DFT results

Q: What does DFT-r2SCAN give for Na2LaBiSeS3 [Pm] (remark: doubtful)?
A: The m_e* is 0.41 m₀.

Q: What does r2SCAN-L give for orthorhombic CdMgS₂ [Pmn2₁] (-1.2% strain applied along the [001] axis)?
A: The strain energy is 0.352 meV atom⁻¹ and the longitudinal stress in uniaxial tension (+) or compression (−) is -0.318 GPa.

Q: What does DFT (LDA) give for orthorhombic ZnAs (uniaxial ε_[010] = -2.4%, ε_⊥ = 0)?
A: The calculated direct gap E_g,dir is 0.656 eV.

Q: What does DFT (LDA) give for tetragonal Mg₃Zr₂Ru [P4/mmm]?
A: The mean density of states in a window of roughly ±0.2 eV centred on E_F is 0.911 states/eV per atom.

Task: estimate the DFT-PBEsol result for monoclinic In₃Al₂N₃P₂ [Cm].
Answer: calculated electronic band gap 0.0 eV

Task: estimate the r2SCAN+D3(BJ) result for 1T-TiTe2 [P-3m1] (remark: without LO-TO splitting).
Answer: ω_max(Γ) 274 cm⁻¹

Q: What does DFT-PBEsol give for orthorhombic CaSnO₃ [Imma]?
A: The calculated electronic band gap is 2.3 eV.
In the lab, CaSnO3 (Pnma) shows an optical gap of 4.44 eV (at an unstated temperature).

Task: estimate the DFT-HSE06 result for tetragonal KRbSr₂Bi₂ [P4mm].
Answer: calculated density 4.200 g/cm3, avg. NN distance r_NN 3.463 Å, avg. NN distance (Rb) 3.661 Å and avg. NN distance (K) 3.605 Å